Calculated properties

Q: What does SOGGA give for La2HfZn3In6 (space group C2/m)?
A: The average DOS within approximately ±0.4 eV of the Fermi level is 0.405 states/eV per atom and the alloy formation enthalpy from the P4/mmm parent compounds HfZnIn2 and LaZnIn2 is 13.56 meV atom⁻¹.

Q: What does GGA-PBEsol give for tetragonal PdInSn (space group #131)?
A: The (ρλ)_c is 13.39 10⁻¹⁶ Ω m².

Task: estimate the r²SCAN result for tetragonal W5Mo4 (space group #139) (biaxial ε∥ = -2%, (100) plane).
Answer: average DOS within approximately ±0.2 eV of the Fermi level 0.464 states/eV per atom, strain energy per atom 24.42 meV atom⁻¹ and mean in-plane normal stress in the tension-positive convention -12.60 GPa

Q: What does GGA-PBEsol give for tetragonal ScCu5S (space group #123)?
A: The calculated band gap is 0.00 eV.

Q: What does HSEsol give for rhombohedral AuPd2Sn2Sb (space group #166) (keeping the AuIn2Sn2Sb lattice)?
A: The calculated band gap is 0.00 eV.

Task: estimate the r²SCAN result for Ba3GeS4O (space group R3m).
Answer: average electronic part of the relative permittivity 4.339, directionally averaged long-wavelength refractive index 2.083 and linear birefringence (e-ray index minus o-ray index) -0.161

When MgB2 (P6/mmm) is measured, the formation enthalpy is -55.66 kJ/mol (calorimetry).
Task: estimate the HSE result for AlB2-type MgB2 (space group P6/mmm).
Answer: formation energy -0.12 eV atom⁻¹

Q: What does GGA-PBEsol give for rhombohedral Mg2ScAl3O8 (space group #166)?
A: The VRH shear modulus G is 90.24 GPa, the Young's modulus E in the Hill approximation is 231.7 GPa, the max. Γ phonon freq. (computed cell) is 707.0 cm^-1, the alloy formation enthalpy from the Fd-3m parent compounds MgAl2O4 and MgSc2O4 is 35.71 meV atom⁻¹, the Hill-averaged Poisson ratio is 0.284 and the vL (polycrystal) is 9.174 km s⁻¹.

Q: What does TASK give for rhombohedral SnSb2Te4 (space group #166) (uniaxial strain ∥ [1-100]: -1%)?
A: The calculated Eg (direct) is 0.580 eV.

Task: estimate the r2SCAN50 result for rhombohedral BiCrF6 (space group #148).
Answer: calculated band gap 9.66 eV

Task: estimate the r²SCAN result for Cd4MgZnSe5Te (space group Cm).
Answer: calculated band gap 1.23 eV

Task: estimate the WC result for orthorhombic ordered Zn0.2Cd0.8S0.2Se0.8 (space group #44) (remark: doubtful: it includes the strain energy of another functional's geometry).
Answer: formation energy -0.58 eV atom⁻¹

Task: estimate the r²SCAN result for rhombohedral CaPdCuZn (space group #160).
Answer: ab-plane electron-phonon resistivity at room temperature 7.424 micro-ohm cm, phonon-limited resistivity along the c axis at room temperature 22.21 micro-ohm cm, e-ph coupling constant 0.364 and electron mean free path at room temperature 11.51 nm

Q: What does HSE give for orthorhombic CrB4 (chromium tetraboride) (space group #71) (uniaxial strain ∥ [100]: +1.6%)?
A: The average DOS within approximately ±0.2 eV of the Fermi level is 0.079 states/eV per atom, the strain energy per atom is 2.818 meV atom⁻¹ and the uniaxial stress σ (positive in tension) is 7.624 GPa.

Q: What does r2SCAN+rVV10 give for orthorhombic Y2ZrNiCu2Al3 (space group #38)?
A: The formation energy is -0.52 eV atom⁻¹.

Task: estimate the HSE result for rhombohedral RbScC2O6 (space group #148).
Answer: calculated Eg (direct) 5.552 eV, harmonic mean of the directional hole effective masses 4.286 m_e, VRH shear modulus G 23.51 GPa, Young's modulus E in the Hill approximation 60.24 GPa, elastic tensor component C11 133.8 GPa and elastic tensor component C12 31.78 GPa